Simulation summary

Crystal  Space group  Case  Method  Remark  Result  lab value
B2AsSb  R3m  -  r2SCAN meta-GGA  -  calculated band-gap energy 0.81 eV  -
C2Cl4N3P  Cmcm  at 1 GPa  rVV10  doubtful  CBM effective mass 3.04 m₀  -
Cu2ZnGeSTe3  Cm  -2.4% biaxial strain in the (001) plane  HSE06 hybrid DFT  doubtful  calculated band-gap energy 0.48 eV  -
YInSe3  R3m  -  rev-vdW-DF2  -  CBM effective mass 0.18 m₀  -
TlSbF8  Amm2  -  DFT (PBEsol)  -  formation energy -2.03 eV/atom  -
PbAl2HfO6  Amm2  -  CAM-B3LYP  -  calculated lowest direct bandgap 7.845 eV; median photon energy of the optical transitions 12.91 eV  -
MgTiGa2  P4/mmm  -  optB88-vdW  -  volume per atom 16.4 Å^3/atom  -
C20H8S2  P2_1/c  -  r²SCAN+D3(BJ)-ATM  doubtful  CBM effective mass 9.00 m₀  -
Hf2Zr2RuRh3  P1  -  MACE-MPA-0 (machine-learned potential)  -  volume per atom 18.0 Å^3/atom  -
Ti2Rh  I4/mmm  +1.5% uniaxial strain along [001]  r2SCAN meta-GGA  -  N(E) within ~0.2 eV of E_F 0.421 states/eV per atom; mean Fermi speed 4.481 10⁵ m/s; energy difference ΔE with respect to the unstrained lattice 1.826 meV/atom; uniaxial stress σ (positive in tension) 2.543 GPa  -
Fe2NiB  I-4  -  BEEF-vdW  -  N(E) within ~0.4 eV of E_F 0.837 states/eV per atom; degree of spin polarisation around E_F -42.86 %; highest spin magnetic moment among all atomic sites 2.319 μ_B  -
Cd5SSeTe3  Cm  -  DFT (PBEsol)  -  formation energy -0.44 eV/atom  -
SnAsO4F  C2/m  -  HSEsol  -  calculated lowest direct bandgap 4.168 eV  -
ordered In0.5Al1.5NAs  Cm  at 1.5 GPa  MACE-MPA-0 (machine-learned potential)  doubtful: it relaxed to a cell whose proportions differ from the given one's by over 8%  volume per atom 16.9 Å^3/atom  -
Hf2Ti2N  Cmmm  -  PBEsol+SOC  -  N(E) within ~0.2 eV of E_F 0.743 states/eV per atom  -
pyrite-type PtO2  -  -1.2% biaxial strain in the (111) plane  MACE-MPA-0 (machine-learned potential)  -  volume per atom 10.3 Å^3/atom  -
MnFe3Co  I4mm  -  r2SCAN meta-GGA  doubtful  volume per atom 12.0 Å^3/atom  -
SrFe2Se6  P-31m  -  PBEsol+DMFT  -  largest screened d-shell local moment in the paramagnetic phase 1.355 μ_B; largest instantaneous d-electron local moment 2.113 μ_B; quasiparticle mass renormalisation 2.572  -
TaNbRh6  P4/mmm  -  DFT (PBEsol)  doubtful: two programs disagree under PBEsol  index of refraction n for 589 nm light 4.554; imaginary part of the refractive index at 193 nm 2.272  -
Sr2AlNbO6  Fm-3m  +1.2% uniaxial strain along [111]  HSE06 hybrid DFT  -  calculated band-gap energy 4.56 eV  -
Cr2NbVO8  Pmmm  -  DFT-LDA  -  N(E) within ~0.4 eV of E_F 0.376 states/eV per atom; degree of spin polarisation around E_F 78.64 %; highest spin magnetic moment among all atomic sites 2.273 μ_B  -
GaS2  P-1  -  DFT-LDA  doubtful: it relaxed to a cell whose proportions differ from the given one's by over 8%  volume per atom 20.7 Å^3/atom  -
CsNiF3  Pm-3m  -  DFT (PBEsol)  -  highest spin magnetic moment among all atomic sites 1.580 μ_B  CsNiF3 (P63/mmc): ordered moment = 2.26 μB (for Ni, neutron diffraction)
Pb3HgS4  P4/mmm  -  BLYP  -  N(E) within ~0.2 eV of E_F 0.045 states/eV per atom  -